Q: What does r2SCAN+rVV10 give for Fe2GdSi2 [I4/mmm]?
A: The mean atomic volume is 15.6 Å³/atom.

Q: What does r2SCAN+rVV10 give for AgSbS2 [R3]?
A: The mean atomic volume is 26.0 Å³/atom.
Measurements on AgSbS2 (C2/c) find a volume of 23.17 Å³/atom (diffraction).

Q: What does r2SCAN+rVV10 give for Hg2NaCsS3 [Pmm2]?
A: The mean atomic volume is 27.0 Å³/atom.

Task: estimate the DFT-r2SCAN result for PtRbCs [Pnma].
Answer: mean atomic volume 37.9 Å³/atom

Q: What does DFT-r2SCAN give for FeSr3N3 [P63/m]?
A: The mean atomic volume is 18.9 Å³/atom.

Q: What does HSEsol give for Au20Te3S7 [P2]?
A: The mean atomic volume is 25.2 Å³/atom.

Task: estimate the DFT-r2SCAN result for ZrMnIr2 [P4/mmm].
Answer: mean atomic volume 15.8 Å³/atom

Task: estimate the r2SCAN+rVV10 result for GdPdZnGa3 [Cmcm].
Answer: mean atomic volume 17.7 Å³/atom

Task: estimate the DFT-r2SCAN result for InZr2Hf2 [P21/m].
Answer: mean atomic volume 22.4 Å³/atom

Q: What does DFT-r2SCAN give for AlCrO7As [P1]?
A: The mean atomic volume is 12.1 Å³/atom.

Task: estimate the DFT-r2SCAN result for K4IrO5 [I4].
Answer: mean atomic volume 17.4 Å³/atom

Task: estimate the DFT-r2SCAN result for Rh3LaGe2 [P6/mmm].
Answer: mean atomic volume 17.6 Å³/atom

Task: estimate the DFT-PBE result for inverse perovskite InNd3N.
Answer: mean atomic volume 25.6 Å³/atom
When it is measured, the volume is 24.70 Å³/atom (diffraction).

Q: What does DFT-r2SCAN give for LaCl3 [P63/mmc]?
A: The mean atomic volume is 24.6 Å³/atom.

Q: What does DFT-PBE give for SnPdCa [Pnma]?
A: The mean atomic volume is 23.1 Å³/atom.

Task: estimate the DFT-r2SCAN result for Co2FeMnB2 [Fmm2].
Answer: mean atomic volume 9.0 Å³/atom

Task: estimate the DFT-PBEsol result for Hg3O2 [P-1].
Answer: mean atomic volume 17.9 Å³/atom

Q: What does DFT-r2SCAN give for AgF3 [R-3c]?
A: The mean atomic volume is 15.4 Å³/atom.

Q: What does r2SCAN+rVV10 give for InCuK2Cl6 [Fm-3m]?
A: The mean atomic volume is 24.7 Å³/atom.

Q: What does DFT-r2SCAN give for BaPoO3 [R-3c]?
A: The mean atomic volume is 17.0 Å³/atom.

Q: What does DFT-r2SCAN give for Mg2SrSi2 [I4/mmm]?
A: The mean atomic volume is 22.6 Å³/atom.

Task: estimate the DFT-r2SCAN result for BeU4Si3 [I4/mcm].
Answer: mean atomic volume 18.9 Å³/atom

Task: estimate the DFT-r2SCAN result for Pd2CuCsS4 [Cmmm].
Answer: mean atomic volume 26.4 Å³/atom

Q: What does DFT-r2SCAN give for CuCaSb [P63/mmc]?
A: The mean atomic volume is 23.4 Å³/atom.
Experimentally, it has a volume of 23.29 Å³/atom (diffraction).

Q: What does r2SCAN+rVV10 give for Cd3B2O4F4 [C2]?
A: The mean atomic volume is 11.7 Å³/atom.

Task: estimate the DFT-r2SCAN result for GaTi3B2 [Pmmm].
Answer: mean atomic volume 12.2 Å³/atom

Q: What does r2SCAN+rVV10 give for Cu4Fe2BaAs2 [P4/mmm]?
A: The mean atomic volume is 16.6 Å³/atom.

Q: What does HSEsol give for Na2CdTe2 [P-4m2]?
A: The mean atomic volume is 34.2 Å³/atom.

Task: estimate the DFT-PBE result for BeEuH4 [Cmcm].
Answer: mean atomic volume 10.9 Å³/atom

Task: estimate the DFT-r2SCAN result for TiNa2GeO5 [P4/nmm].
Answer: mean atomic volume 12.6 Å³/atom
In experiments on TiNa2GeO5 (P4/nmm), the volume is 13.74 Å³/atom (diffraction).

Q: What does DFT-r2SCAN give for AgLiF4 [C2/c]?
A: The mean atomic volume is 12.0 Å³/atom.

Q: What does DFT-r2SCAN give for Ag3RbO2 [Cccm]?
A: The mean atomic volume is 23.3 Å³/atom.